Computed values

HfZrPtTe6 (P3m1); LDA; D(E) averaged from about 0.4 eV below to about 0.4 eV above E_F: 0.308 states/eV per atom
TaV5Rh2 (P-4m2); HSE; D(E) averaged from about 0.4 eV below to about 0.4 eV above E_F: 0.550 states/eV per atom
Ti3S5Te (P3m1, #156); rVV10; D(E) averaged from about 0.4 eV below to about 0.4 eV above E_F: 0.438 states/eV per atom
ZrPt5Zn4 (P4/mmm, #123), V_Pt^{0} defect (site 2 of 3), supercell of 40 atoms; r2SCAN+rVV10+SOC; D(E) averaged from about 0.4 eV below to about 0.4 eV above E_F: 0.358 states/eV per atom
barium cobaltite (BaCoO3) (R-3m, #166); GGA-PBEsol; D(E) averaged from about 0.4 eV below to about 0.4 eV above E_F: 0.577 states/eV per atom; spin polarization near the Fermi level: -63.11 %; highest spin moment of any atom: 0.797 μB; vs observed: BaCoO3 (P63/mmc): ordered moment = 0.53 μB (for Co, by neutron diffraction, on a powder)
W6PtAl (Pm-3, #200); GGA-PBEsol; D(E) averaged from about 0.4 eV below to about 0.4 eV above E_F: 0.489 states/eV per atom
Ru4Zn23In (Cmmm); GGA-PBEsol; D(E) averaged from about 0.4 eV below to about 0.4 eV above E_F: 0.367 states/eV per atom
rock-salt NbC (Fm-3m), Cu substituting for Nb, 1 in 16; HSE; D(E) averaged from about 0.4 eV below to about 0.4 eV above E_F: 0.319 states/eV per atom
Mn3Si (Fm-3m), neutral Si vacancy, 32-atom cell; LDA (remark: doubtful: the cells may be in different spin or electronic states, so their differences needn't come from the stated change); D(E) averaged from about 0.4 eV below to about 0.4 eV above E_F: 1.246 states/eV per atom; spin polarization near the Fermi level: 23.30 %; cell spin magnetic moment: 20.43 μB; highest spin moment of any atom: 1.882 μB
Ta2TiPt2Se10 (Cm, #8); LDA; D(E) averaged from about 0.4 eV below to about 0.4 eV above E_F: 0.367 states/eV per atom
Ta2Re2W3 (Cm, #8); r2SCAN+SOC; D(E) averaged from about 0.4 eV below to about 0.4 eV above E_F: 0.441 states/eV per atom
L12 TiPt3 (Pm-3m, #221), Na_Pt defect, 1-in-24 replacement; HSE; D(E) averaged from about 0.4 eV below to about 0.4 eV above E_F: 0.468 states/eV per atom